Simulation summary

Task: estimate the r²SCAN result for trigonal C2Si2TiW3 (P3m1).
Answer: cell volume per atom 12.8 Å^3/atom

Q: What does r²SCAN give for rhombohedral CaRh3SrZn (R3m)?
A: The cell volume per atom is 18.4 Å^3/atom.

Task: estimate the r²SCAN result for MoNb3C2N2 (P3m1).
Answer: cell volume per atom 10.9 Å^3/atom

Task: estimate the LDA result for cubic NiPtV6 (Pm-3).
Answer: cell volume per atom 12.6 Å^3/atom

Task: estimate the PET-OMat-S (machine-learned potential) result for tetragonal LiO (P42/mnm) (-0.8% [100] uniaxial strain).
Answer: cell volume per atom 9.9 Å^3/atom
Measurements on unstrained LiO (P63/mmc) find a volume of 8.47 Å³/atom (diffraction).

Q: What does HSE06 give for C40 CrSi2 ((0001) plane strained biaxially by -1%)?
A: The cell volume per atom is 11.3 Å^3/atom.
When unstrained CrSi2 (P6422) is measured, the volume is 12.02 Å³/atom (diffraction).

Q: What does r2SCAN+SOC give for tetragonal BaLaPd2 (P4/mmm)?
A: The cell volume per atom is 27.0 Å^3/atom.

Task: estimate the PET-OMat-S (machine-learned potential) result for orthorhombic ordered MgTe0.5Se0.5 (Pmc21).
Answer: cell volume per atom 30.5 Å^3/atom

Q: What does rev-vdW-DF2 give for 2H-WSe2 (P63/mmc)?
A: The cell volume per atom is 20.6 Å^3/atom.
As measured, it has a volume of 20.15 Å³/atom (diffraction).

Q: What does r²SCAN give for orthorhombic Ge5Sn (Imm2)?
A: The cell volume per atom is 24.7 Å^3/atom.

Q: What does r²SCAN give for triclinic AgCd2CuGa2Se6 (P1)?
A: The cell volume per atom is 25.1 Å^3/atom.

Q: What does r²SCAN give for monoclinic Cu3Pd2 (C2/m)?
A: The cell volume per atom is 12.9 Å^3/atom.

Task: estimate the TM result for orthorhombic Pb3Se4Sn (Cmmm).
Answer: cell volume per atom 28.3 Å^3/atom

Q: What does r²SCAN give for tetragonal GeIr2Zn (P4/mmm)?
A: The cell volume per atom is 13.8 Å^3/atom.

Task: estimate the PET-OMAD-S (machine-learned potential) result for tetragonal AgW4 (I4/m).
Answer: cell volume per atom 16.0 Å^3/atom

Task: estimate the PBEsol result for trigonal LaMgNi2Sb2 (P-3m1).
Answer: cell volume per atom 19.6 Å^3/atom